DFT results

Task: estimate the r²SCAN+rVV10 result for a sheet of α-ZrNI (Pmmn) (2 layers).
Answer: electron effective mass 0.30 m₀

Task: estimate the PBEsol result for Fe5Co2Pt2Ni (P2/m).
Answer: unit-cell parameter a 6.296 Å, lattice parameter b 2.657 Å, unit-cell parameter c 7.282 Å, calculated density 11.75 g cm⁻³, mean NN distance 2.461 Å and lattice angle β of the conventional cell 101.0 degrees

Q: What does r2SCAN give for Ag at the Hg position (AgHg) in Hg2ZnTe3 (C2) (1 in every 8 substituted)?
A: The substitution energy is 0.59 eV.

Task: estimate the PBEsol result for the (110) surface of B2 CoTi (Pm-3m) (12.7 Å film).
Answer: magnetization M 0.19 μ_B/atom

Task: estimate the PBEsol result for Al substituting for Ni in ZnNi3O4 (R-3m) (1 in 12).
Answer: substitution energy -4.23 eV

Task: estimate the PBE+D3(BJ) result for Pb at the In position (PbIn) (site 4 of 4) in In4Se3S (C2/m) (6.25% Pb doping).
Answer: unit-cell parameter a 34.01 Å, lattice parameter b 4.014 Å, unit-cell parameter c 6.967 Å, avg. dopant–NN distance (4 neighbors) 2.837 Å and change in cell volume per atom 1.321 %

Q: What does PET-OMat-S (machine-learned potential) give for W6Cr7(10-11) (R-3m) (8.2 Å thick film)?
A: The specific surface energy is 3.23 J m-2.

Q: What does PBEsol give for the (11-20) surface of nickeline (NiAs) (P63/mmc) (3.6 Å film)?
A: The work function Φ is 4.68 eV.

Q: What does PBE give for RhCo (P-6m2)?
A: The average DOS within approximately ±0.2 eV of the Fermi level is 1.120 states/eV per atom, the mean carrier speed at the Fermi energy is 3.594 10⁵ m/s, the spin polarization P close to the Fermi level is -12.70 % and the largest single-site spin moment (m_max) is 1.870 μ_B.

Task: estimate the LDA result for Sc4Zr2TiO12 (R-3).
Answer: orientationally averaged effective hole mass (harmonic average) 1.161 m₀

Task: estimate the PBE+D3 result for KNa3Se2 (C2/m).
Answer: electron effective mass 0.24 m₀

Task: estimate the PBE result for CrB-type CaSi(001) (5.8 Å thick film).
Answer: mean NN distance 2.745 Å, height difference between the highest and lowest nuclei in the film 4.173 Å and closest atom–atom distance 2.375 Å

Q: What does vdW-DF2 give for ZnGeN2(11-20) (R3m) (9.7 Å thick film)?
A: The EA is 5.39 eV.

Task: estimate the SevenNet-l3i5 (machine-learned potential) result for BaZrO3 (Imma).
Answer: volume 15.4 A^3/atom
Experimentally, BaZrO3 (Pm-3m) has a volume of 14.73 Å³/atom (diffraction).

Q: What does PBEsol give for Ga at the Si position (GaSi) (site 2 of 2) in coesite (SiO2) (1 in every 8 substituted)?
A: The total spin magnetic moment of the cell is 1 μ_B and the largest single-site spin moment (m_max) is 0.202 μ_B.

Task: estimate the PBE result for Si substituting for Al (4-fold site) in CaInAl2As (P3m1) (1 in 12).
Answer: average DOS within approximately ±0.4 eV of the Fermi level 0.371 states/eV per atom